First-principles data

## hexagonal La2O3 [P-3m1]
optB88-vdW results
remark: doubtful
hole effective mass (harmonic mean over directions): 1.716 m₀

## MnGeO2 [Cmc2_1, No. 36], +2% biaxial strain in the (010) plane, other dimensions held
PBEsol+DMFT results
highest long-lived on-site d-electron moment in the paramagnetic (PM) phase: 4.785 μ_B
largest instantaneous d-shell magnetic moment: 4.808 μ_B

## Zn2Hg2SeTe3 [P3m1, No. 156]
SevenNet-0+D3(BJ) (machine-learned potential) results
formation energy from the elements: -0.28 eV per atom

## GaAu4Ba2Ge3 [P-4m2, No. 115]
MACE-MPA-0 (machine-learned potential) results
G_Hill: 27.65 GPa
polycrystalline Young's modulus (Hill): 72.84 GPa
elastic stiffness coefficient c11: 107.7 GPa
elastic stiffness coefficient c12: 36.09 GPa
elastic stiffness coefficient c13: 53.71 GPa
elastic stiffness coefficient c33: 94.79 GPa

## Cd2Ag4SiGeSe4Te4 [C2, No. 5]
DFT-PBEsol results
remark: doubtful: the gap is so narrow that the bands may be inverted
electron effective mass m*: 0.05 m₀

## SiGe3N4O2 [P1, No. 1], +4.5% biaxial strain in the (001) plane, other dimensions held
DFT-PBEsol results
electron effective mass m*: 0.33 m₀

## MoPt2-type Ni2V
DFT (LDA) results
DOS within ~0.2 eV of EF: 0.864 states/eV per atom
⟨vF⟩: 3.484 10⁵ m/s

## C10H6Cl2N2S2 [P-1, No. 2], at 2 GPa
r2SCAN+D3(BJ) results
volume: 11.1 Å^3/atom
experimental value: C10H6Cl2N2S2 (P-1) at ambient pressure: volume = 12.72 Å³/atom (153 K, diffraction)